CaAgCoF6 [#47] | r²SCAN+U | formation energy: -2.6 eV/atom
CoPaO4 [#141] | DFT-r2SCAN | formation energy: -2.7 eV/atom
La2MgMnO6 [#148] | r²SCAN+U | formation energy: -3.2 eV/atom
BaFeZnAs2 [#129] | DFT-r2SCAN | formation energy: -0.7 eV/atom
AlNb2O6 [#136] | DFT-r2SCAN | formation energy: -3.0 eV/atom
CoTa2S6 [#6] | r²SCAN+rVV10 | formation energy: -0.9 eV/atom
Ti2MnFeRuCu [P4/nmm] | DFT-r2SCAN | formation energy: -0.3 eV/atom
BeCoAlO4 [#62] | r²SCAN+U | formation energy: -2.5 eV/atom
LaYSiS5 [#129] | r²SCAN+rVV10 | formation energy: -1.7 eV/atom
LaCo2AlO5 [#2] | r²SCAN+U | formation energy: -2.6 eV/atom
Zr3Cu5 [P4/mmm] | DFT-r2SCAN | formation energy: -0.1 eV/atom
SrGa2Ge2O8 [P21/c] | DFT-r2SCAN | formation energy: -2.2 eV/atom
NiMo2O4 [#9] | r²SCAN+U | formation energy: -1.7 eV/atom
IrAg [#166] | DFT-r2SCAN | formation energy: 0.4 eV/atom
Th3Ni3Bi4 [#160] | DFT-r2SCAN | formation energy: -0.5 eV/atom
CdZnSnSbAsTe [#156] | r²SCAN+rVV10 | formation energy: -0.2 eV/atom
CsTi3Te3 [#176] | DFT-r2SCAN | formation energy: -0.9 eV/atom
aluminium selenide (Al2Se3) [#11] | r²SCAN+rVV10 | formation energy: -0.9 eV/atom; vs measured: Al2Se3 (Cc): formation enthalpy -1.175 eV/atom (powder, 298 K, tabulated standard enthalpy of formation)
Ga2Nb3S6 [R32] | r²SCAN+rVV10 | formation energy: -1.1 eV/atom
Cs6LiTl5Sn7 [#8] | DFT-r2SCAN | formation energy: -0.3 eV/atom
Ba3Ca2O5 [#166] | DFT-r2SCAN | formation energy: -2.8 eV/atom
As2TeSeS [#14] | optB86b-vdW | formation energy: -0.1 eV/atom
SnNbO3 [#15] | r²SCAN+rVV10 | formation energy: -2.3 eV/atom
FeV(BO3)2 [#13] | r²SCAN+U | formation energy: -2.4 eV/atom